Calculated properties

ZnC2S4 in P21/c, -1.5% uniaxial deformation along [001] by DFT (LDA) -> mean density of states in a window of roughly ±0.4 eV centred on EF 0.250 states/eV per atom
L10 FePd, ferromagnetic (001) planes stacked antiferromagnetically by r²SCAN+rVV10 -> mean density of states in a window of roughly ±0.4 eV centred on EF 0.778 states/eV per atom, maximum local spin moment 3.244 Bohr magnetons [experiment: FePd (P4/mmm): ordered moment = 3.01 μB (for Fe, extrapolated from room temperature to 0 K, by neutron diffraction)]